Calculated properties

Task: estimate the GW (G0W0 from PBE) result for 3R-tungsten disulphide.
Answer: theoretical energy gap 1.44 eV
Experimentally, it has an optical gap of 2.07 eV (3R).

Q: What does PBE+U give for monoclinic Fe4K2GeO9 in C2, #5?
A: The maximum spin magnetic moment on a single atom is 4.220 μB.

Q: What does MACE-MPA-0 (machine-learned potential) give for tetragonal Mn6AuInC2 (manganese gold indium carbide) in P4/mmm, #123?
A: The ΔEf is -0.05 eV/atom.

Q: What does PET-OMat-S (machine-learned potential) give for cubic Ta-Mo-Li compound Ta2MoLi in Fm-3m, #225?
A: The ΔEf is 0.19 eV/atom.

Task: estimate the GW (G0W0 from LDA) result for magnesia (MgO) (-1.6% (001) biaxial strain).
Answer: theoretical energy gap 7.40 eV
Experiment gives unstrained MgO (rock-salt, Fm-3m) a band gap of 7.8 eV (approximate).

Q: What does GFN1-xTB (tight binding) give for trigonal Mo2SSe3 in P3m1, #156 (applied [1-100]–[11-20] shear of +1.5%)?
A: The theoretical energy gap is 0.80 eV.

Task: estimate the r²SCAN result for monoclinic CeHf3Si4 (cerium hafnium silicide) in Pm, #6 (+1% uniaxial strain parallel to [100]).
Answer: unit-cell parameter a 5.419 Å, cell length b 3.798 Å, lattice parameter c 7.172 Å, crystal density 8.865 g/cm3, mean nearest-neighbour (NN) spacing 2.616 Å and shortest Ce–neighbor distance in the first coordination shell 2.846 Å

Q: What does PBE give for a freestanding sheet of CrPCl (uniaxial strain εyy = +3%, y in-plane and ⊥ shortest lattice vector)?
A: The magnetic moment per atom is 0.67 μB/atom.

Task: estimate the PBE result for orthorhombic BaSrZr2O6 (barium strontium zirconium oxide) in Imm2, #44.
Answer: first-shell Ba bond distance (max.) 3.248 Å

Task: estimate the LDA result for gallium(III) nitride (GaN) (at 4 gigapascals).
Answer: volume 11.0 Å3/atom
As measured, GaN (P63mc) at ambient pressure has a volume of 11.52 Å³/atom (diffraction).

Task: estimate the TPSS result for orthorhombic In2Ga2AsBi3 in Imm2, #44 (at 0.5 gigapascals).
Answer: electronic DOS in a window of about ±0.2 eV centered on the Fermi energy 0.508 states/eV per atom

Q: What does PW91 give for rhombohedral Ag3CuCl4 (silver copper chloride) in R-3m, #166 (remark: doubtful: the gap is so narrow that the bands may be crossed or inverted)?
A: The theoretical Eg (direct) is 0.019 eV.

Q: What does PET-OMat-S (machine-learned potential) give for orthorhombic ZrTiSi4 (zirconium titanium silicide) in F222, #22 (-0.8% uniaxial strain parallel to [010])?
A: The strain energy Es is 0.747 meV per atom and the uniaxial stress σ (positive in tension) is -1.865 GPa.

Task: estimate the mBJ result for monoclinic SnSiO4 in C2, #5 (under biaxial strain of +2.4% in the (010) plane, other dimensions fixed).
Answer: theoretical Eg (direct) 4.470 eV

Q: What does LDA give for Sr2CoWS6 in Fm-3m (at 8 GPa) (remark: doubtful)?
A: The electronic DOS in a window of about ±0.2 eV centered on the Fermi energy is 0.509 states/eV per atom and the spin polarisation near the Fermi level is 2.95 %.

Task: estimate the SevenNet-l3i5 (machine-learned potential) result for HfSi5C5Sn in P3m1 (remark: without LO-TO splitting).
Answer: maximum zone-center phonon frequency (no LO-TO splitting) 877 cm^-1